Calculated properties

Formula  Space group  Method  Calculated energy band gap [eV]  expt.
monoclinic BaPS₃  P2₁/c, #14  revPBE  3.20  band gap = 4.3 eV (powder, 295 K, UV-vis diffuse reflectance)